Calculated properties

Formula & Space group & Case & Functional & Remark & Result & experiment \\
\hline
GaZn₂NiIr₂Zr₃ & Cm & - & rev-vdW-DF2 & - & electronic DOS in a window of about ±0.4 eV centered on the Fermi energy 0.636 states/eV per atom & - \\
In3Ga3P4As2 & P1 & Si substituting for As (site 1 of 2), 1 in 6 & r2SCAN & - & ΔE_sub 1.8 eV & - \\
Al₆Cu₃Sr₂ (10-10) & P-62m & thickness t = 20.1 Å & rev-vdW-DF2 & doubtful & electronic DOS in a window of about ±0.2 eV centered on the Fermi energy 0.359 states/eV per atom & - \\
ZrNb2N & P4/nmm & - & r²SCAN+D3(BJ)-ATM & - & electronic DOS in a window of about ±0.4 eV centered on the Fermi energy 0.728 states/eV per atom & - \\
In₃P₂As (10-10) & P6₃mc & thickness t = 7.3 Å & r2SCAN & - & electron affinity χ 3.9 eV & - \\
tetragonal lanthanum vanadate & - & Se_V, 1 out of 8 & HSE06 & - & calculated max. energy gap near E_F 4.465 eV; calculated electronic gap between occupied and empty levels 0.000 eV & undoped LaVO4 (monoclinic monazite, P21/c): band gap 3.5 eV (powder) \\
AlCoMn₂ & F-43m & Sb_Co, 1 out of 8 & r2SCAN & doubtful: the moment doesn't fit the electron count, so bands are partly filled on this k-mesh & net spin magnetization integrated over the cell 69.33 μ_B; max. atomic spin moment m_s 3.907 μ_B & - \\
magnesium titanate (100) & P-1 & thickness t = 10.0 Å & rigid-ion Morse (force field) & - & γ_surf 0.8 J/m^2 & - \\